First-principles data

When Ta2TcSbS6 (Amm2) is calculated with optB86b-vdW, the density is 6.66 g/cm³, the energy above competing phases is 27 meV/atom and the states at Fermi level is 0.32 per eV per atom.

When VSbO4 (I41/amd) is calculated with r²SCAN+rVV10, the density is 4.90 g/cm³, the energy above competing phases is 124 meV/atom and the cohesive energy is 5.21 eV/atom. As measured, VSbO4 (P42/mnm) has a density of 5980 kg/m³.

We ran DFT (r2SCAN) on fcc NbH2 and found that its volume is 7.8 Å³ per atom. Experimentally, it has a volume of 7.92 Å³/atom (diffraction).

When NaCaF3 (R3c, #161) is calculated with r²SCAN, of the electrons alone, at long wavelengths, the birefringence is 0.004 and the refractive index is 1.398.

We ran DFT (r2SCAN) on Ba3Sc2O5Cl2 (I4/mmm) and found that its volume is 18.2 Å³ per atom.

We ran hybrid DFT (HSE06) on LiSrMoN3 (Pna21) and found that its calculated least direct gap is 3.59 eV.

We ran DFT (r2SCAN) on Rb2GeF6 (P-3m1, #164) and found that its volume is 15.6 Å³ per atom. In experiments on it, the volume is 15.61 Å³/atom (diffraction).

When Ca3AsN (Pnma, #62) is calculated with hybrid DFT (HSE06), the volume is 21.4 Å³ per atom. In experiments on Ca3AsN (Pnma), the volume is 21.45 Å³/atom (diffraction).

We ran a learned potential, on a structure that the potential relaxed and DFT didn't on Nb2O5 (P1, #1) and found that its volume by a learned potential, on a structure that it relaxed and DFT didn't is 12.27 Å³ per atom, its formation energy by a learned potential, on a structure that it relaxed and DFT didn't is -2.835 eV per atom and its energy above rivals by a learned potential, on a structure that it relaxed and DFT didn't is 22 meV per atom. When Nb2O5 (C2/c) is measured, the volume is 11.91 Å³/atom (diffraction). When Nb2O5 (phase not stated) is measured, the formation enthalpy is -454.7 kcal/mol (298 K).

When BeWN2 (R3m) is calculated with hybrid DFT (HSE06), the calculated band gap is 1.88 eV.

We ran r²SCAN+U on FeF2 (Pbca, #61) and found that its volume is 11.3 Å³ per atom. In experiments on FeF2 (P42/mnm), the volume is 12.16 Å³/atom (diffraction).

We ran PBEsol, harmonic on PmTeCl (P4/nmm, #129) and found that its mean force constant of Te by PBEsol is 83 N/m.

We ran DD-r²SCANH on B2O3 (P41212) and found that its excess of the least direct gap over the band gap by DD-r2SCANH is 0.26 eV.

We ran DFT (r2SCAN) on Sr3CdTa2O9 (P-3m1, #164) and found that its electron effective mass is 1.00 electron masses.

When KCdGeAs2 (P-1) is calculated with r²SCAN+rVV10, the calculated least direct gap is 1.13 eV.

When Mg(SCN)2 (C2/m, #12) is calculated with r²SCAN+rVV10, the lowest optical vibration at Γ is 125 cm⁻¹ and the highest vibration at Γ, with the longitudinal shift is 2235 cm⁻¹.

We ran r²SCAN+rVV10, from the Fermi surface on Ag2GaAl2 (I4/mmm, #139) and found that its mean plasma frequency is 8.95 eV.

When B1 HfN is calculated with anisotropic Eliashberg theory in r²SCAN, the superconducting temperature by anisotropic Eliashberg theory in r2SCAN is 13.8 K. Measurements on it find a superconducting temperature of 8.83 K (B1).

We ran r²SCAN+rVV10 with independent particles and HSE06's gap, at long wavelengths on Na4ZnPCl3 (P4/nmm, #129) and found that its long-wave birefringence by independent particles is 0.063 and its long-wave refractive index by independent particles is 2.00.

We ran hybrid DFT (HSE06) on Rb2AuRhF6 (Fm-3m, #225) and found that its calculated band gap is 2.46 eV.

We ran DFT (r2SCAN) on LiCdP (P63mc, #186) and found that its density is 4.41 g/cm³ and its cohesive energy is 2.52 eV/atom.

When K3NaNi2O8 (P-3m1, #164) is calculated with r²SCAN+U, the density is 2.98 g/cm³ and the energy above competing phases is 369 meV/atom.

When K2NiTe4 (I4/m, #87) is calculated with r²SCAN+rVV10, the volume is 34.8 Å³ per atom.

When Sc(SCN)Cl2 (P-1, #2) is calculated with r²SCAN+D4, the density is 2.08 g/cm³ and the energy above competing phases is 133 meV/atom.

We ran r²SCAN, from the optical spectrum on SrAlSi3 (I4mm, #107) and found that its plasma energy of the free electrons is 6.60 eV.

When SrCu4Sn2 (I4/mcm, #140) is calculated with DFT (r2SCAN), the density is 7.43 g/cm³, the energy above competing phases is 34 meV/atom, the cohesive energy is 3.65 eV/atom and the states at Fermi level is 0.29 per eV per atom.

We ran r²SCAN+rVV10 on Cs3BiBr6 (C2/c) and found that its volume is 40.0 Å³ per atom.

We ran HSE06+D3 on In3AsSe2S (Amm2, #38) and found that its volume is 28.0 Å³ per atom.

We ran r²SCAN+rVV10 on AgZnInSe3 (Cm, #8) and found that its density-of-states mass of the electrons is 0.08 mₑ, its electron mass in the lightest direction is 0.08 mₑ, its electron mass in the heaviest direction is 0.10 mₑ, its electrons' distance to the next band at their edge is 2.38 eV, its density-of-states mass of the holes is 2.16 mₑ and its hole mass in the lightest direction is 0.26 mₑ.

We ran r²SCAN+rVV10 on RbScS2 (R-3m) and found that its magnetic moment is 0.00 μB per atom.

When Mg3MoO6 (R-3, #148) is calculated with r²SCAN+U, the shear modulus is 72 GPa and the Young's modulus is 185 GPa.

When SrTh2N2F4 (I4/mmm, #139) (temperature: 300) is calculated with Boltzmann equation in PET-MAD, on a structure that the potential relaxed and DFT didn't, the share of the lattice thermal conductivity that is tunnelling between modes at 300 K by the Boltzmann equation in a learned potential is 7 %, the share of the heat-carrying phonons' scattering that is by four-phonon collisions at 300 K by the Boltzmann equation in a learned potential is 7 % and the free path beyond which half of the heat is carried at 300 K by the Boltzmann equation in a learned potential is 9.1 nm.